First-principles data

compound & space group & theory & volume per atom [Å³ per atom] & experimental value \\
\hline
Ba4FeTaO8 & Cmmm & r2SCAN+U & 15.8 & - \\
ordered Hg$_{0.4}$Cd$_{0.4}$Zn$_{0.2}$Te & C2 & r2SCAN+rVV10 & 33.3 & - \\
SrSnSiO$_{5}$ & C2/c & r2SCAN & 12.9 & - \\
NaGeTaO$_{5}$ & C2/c & r2SCAN+rVV10 & 12.7 & volume 12.75 Å³/atom (diffraction) \\
GaTaBr8 & Cmcm & r2SCAN & 35.0 & - \\
chalcopyrite AgAlS$_{2}$ & I$\bar{4}$2d & r2SCANh & 21.2 & volume 20.80 Å³/atom (diffraction) \\
Ti$_{8}$Al$_{4}$CN$_{3}$ & P$\bar{3}$m1 & r2SCAN+rVV10 & 13.2 & - \\
beta-Lu$_{2}$Si$_{2}$O$_{7}$ & - & HSE06 & 12.6 & volume 12.51 Å³/atom (293 K, diffraction) \\
murdochite-type Mg$_{6}$MnO$_{8}$ & - & r2SCAN+U & 9.8 & - \\
LaPtI & P$\bar{3}$m1 & r2SCAN & 33.8 & - \\
Na3B3As2O9 & P21/c & r2SCANh & 12.1 & - \\
MgHgTe2 & R3m & HSEsol & 33.5 & - \\